formula	symmetry	system	functional	remark	result	experimental value
ordered In0.75Ga0.25Te0.25Se0.75	P3m1, no. 156	arsenic atom occupying a tellurium lattice site, 1 of 4 replaced	rev-vdW-DF2	doubtful	total spin magnetic moment of the cell 0.002 μ_B; maximum local spin moment 0.000 μ_B	-
Mg3MnO4	C2/m, no. 12	neutral oxygen-site vacancy (next to 5 Mg and 1 Mn), 32-atom supercell	DFT-PBEsol	-	total spin magnetic moment of the cell 0.000 μ_B; maximum local spin moment 4.032 μ_B	-
NaSbSeTe	R3m, no. 160	-	DFT-PBEsol	-	bulk modulus 35 GPa	-
NiRuSi4	P4/mmm	-	BLYP	-	density of states within about 0.4 eV of the Fermi energy 0.349 states/eV per atom	-
ordered W0.5Mo0.5S2	-	sheet, at an in-plane biaxial strain of +2%	vdW-DF2	-	CBM depth below vacuum 4.8 eV	-
Na3Ag2Cl5	C2/m, no. 12	(100) surface plane, 22.9 Å thick layer	SevenNet-l3i5+D3(BJ) (machine-learned potential)	-	specific surface energy 0.6 J/m^2	-
CdZn2In2O6	R3m, no. 160	-	DFT-PBEsol	-	C13 96.26 GPa; C33 205.3 GPa; C44 29.61 GPa; Poisson's ratio (Hill) 0.384	-
zinc-blende InAs	F-43m	(110) surface, 8.6 Å film	DFT-PBEsol	-	valence band maximum below the vacuum level 4.9 eV	ionisation energy = 5.42 eV ((110) face)
MnNiTe2	R-3m, no. 166	-	PET-OMat-S (machine-learned potential)	without LO-TO splitting	ω_max(Γ) 160 cm⁻¹	-
MoVS4	P-6m2, no. 187	neutral vanadium-site vacancy, 24-atom supercell	PBE+D3(BJ)	-	density of states within about 0.4 eV of the Fermi energy 0.298 states/eV per atom	-
ordered ZnS0.5Se0.5	P3m1, no. 156	cadmium atom occupying a zinc lattice site (next to 1 S and 3 Se), 1 of 18 replaced	PET-OMat-S (machine-learned potential)	-	ΔE_sub 0.5 eV	-
FePtNi	P3m1, no. 156	cobalt atom occupying an iron lattice site, doped with 25% cobalt and biaxially strained by -1% in the (0001) plane	TPSS	-	density of states within about 0.4 eV of the Fermi energy 0.874 states/eV per atom; near-E_F spin polarization -60.89 %; total spin magnetic moment of the cell 14.4 μ_B; maximum local spin moment 3.022 μ_B	-